{"compound": "wurtzite-derived beryllium silicon nitride", "system": "ε_biax = +0.8% in the (001) plane", "method": "PBEsol", "calculated minimum direct band gap [eV]": 5.145}
{"compound": "Zn2GaPN4", "space_group": "I-4, No. 82", "method": "HSE06", "heat of formation [eV atom⁻¹]": -0.51}
{"compound": "Hf2Nb4CN5", "space_group": "P3m1, No. 156", "method": "MS1", "remark": "doubtful: it includes the strain energy of another functional's geometry", "heat of formation [eV atom⁻¹]": -1.13}
{"compound": "Y2BiO2", "space_group": "I4/mmm, No. 139", "system": "ε_biax = -1.2% in the (100) plane", "measured": "unstrained Y2BiO2 (I4/mmm): band gap 0 eV (a metal, no gap)", "method": "r2SCAN", "calculated bandgap energy [eV]": 0.00}
{"compound": "Ge4Si", "space_group": "I4/mmm", "method": "SCAN+rVV10", "mean atomic volume [A^3/atom]": 18.0}
{"compound": "In2SnBi2", "space_group": "C2/m, No. 12", "system": "ε_biax = -1% in the (100) plane", "method": "r2SCAN", "remark": "without LO-TO splitting", "highest optical phonon frequency at Γ [cm⁻¹]": 116}
{"compound": "sodium pentasulfide", "space_group": "C2/m, No. 12", "measured": "Na2S5 (Pnma): density 2.08 g/cm³", "method": "r2SCAN", "volumetric mass density [g/cm³]": 2.334, "⟨d_NN⟩ [Å]": 2.349, "lattice parameter along the a axis [Å]": 9.083, "b lattice parameter [Å]": 7.441, "unit-cell edge length c [Å]": 4.678, "angle between the a and c axes of the conventional cell [°]": 111.8}
{"compound": "tungsten disulphide", "space_group": "P6_3/mmc, No. 194", "system": "at the lattice parameters of WSe2", "measured": "unstrained WS2 (P63/mmc): band gap 1.38 eV", "method": "HSE06", "calculated bandgap energy [eV]": 0.96}
{"compound": "Sr2IrNi2", "space_group": "Immm, No. 71", "method": "HSE06", "density of states within about 0.2 eV of the Fermi energy [states/eV per atom]": 0.367}
{"compound": "TaIrCoAl", "space_group": "R3m, No. 160", "method": "PBEsol", "lattice parameter along the a axis [Å]": 4.301, "unit-cell edge length c [Å]": 10.52, "volumetric mass density [g/cm³]": 13.56, "⟨d_NN⟩ [Å]": 2.630}
{"compound": "YTiCu2", "space_group": "P4/mmm", "system": "on the lattice of YTiRu2", "method": "r2SCAN", "Drude ħω_p (c-axis component) [eV]": 3.302, "product of resistivity and electron mean free path, averaged over directions [10⁻¹⁶ Ω m²]": 11.79, "ab-plane ρ × λ [10⁻¹⁶ Ω m²]": 10.73, "ρλ along the c-axis [10⁻¹⁶ Ω m²]": 14.69}
{"compound": "In4BP2Sb3", "space_group": "R3m, No. 160", "method": "PET-OMAD-S (machine-learned potential)", "c44 [GPa]": 18.75, "VRH Poisson's ratio": 0.325, "H_V (empirical estimate) [GPa]": 3.248, "aggregate compressional wave velocity V_P [km s⁻¹]": 3.892, "v_t (polycrystal) [km s⁻¹]": 1.980, "Debye temperature from elastic wave velocities [K]": 219.8}
{"compound": "SrLaPS", "space_group": "R3m", "method": "SevenNet-0 (machine-learned potential)", "lowest zone-centre optic mode frequency (negative when imaginary) [cm⁻¹]": 78.16}
{"compound": "Au2GaAlSe4", "space_group": "I-42m, No. 121", "method": "PBEsol", "heat of formation [eV atom⁻¹]": -0.33}
{"compound": "Ca4Se2BrCl3", "space_group": "Cm, No. 8", "method": "PET-OMAD-S+D3(BJ) (machine-learned potential)", "bulk modulus B_0 [GPa]": 30}
{"compound": "ScAg5", "space_group": "P4/mmm, No. 123", "method": "HSE06", "lowest zone-centre optic mode frequency (negative when imaginary) [cm⁻¹]": 76.91}
{"compound": "ScCd2", "space_group": "P6/mmm", "method": "r2SCAN", "remark": "without LO-TO splitting", "highest optical phonon frequency at Γ [cm⁻¹]": 166}
{"compound": "Cu2CoSiSe4", "space_group": "I-42m, No. 121", "method": "r2SCAN", "magnetic moment [μ_B/atom]": 0.00}
{"compound": "Cu3VS3Te", "space_group": "R3m, No. 160", "method": "PBEsol", "Debye temperature from elastic wave velocities [K]": 293.2}
{"compound": "CaY3Pt4Mg2", "space_group": "C2, No. 5", "method": "r2SCAN+SOC", "calculated bandgap energy [eV]": 0.00}
{"compound": "HfSn3O8", "space_group": "P2/m, No. 10", "method": "PBEsol", "mean atomic volume [A^3/atom]": 12.3}
{"compound": "Ta2WMoN4", "space_group": "Pmm2, No. 25", "method": "MACE-MPA-0 (machine-learned potential)", "mean atomic volume [A^3/atom]": 10.4}
{"compound": "KBiSeTe", "space_group": "R3m", "method": "LDA", "mean atomic volume [A^3/atom]": 31.3}
{"compound": "Nb7Au", "space_group": "P4/mmm, No. 123", "method": "r2SCAN", "mean atomic volume [A^3/atom]": 17.9}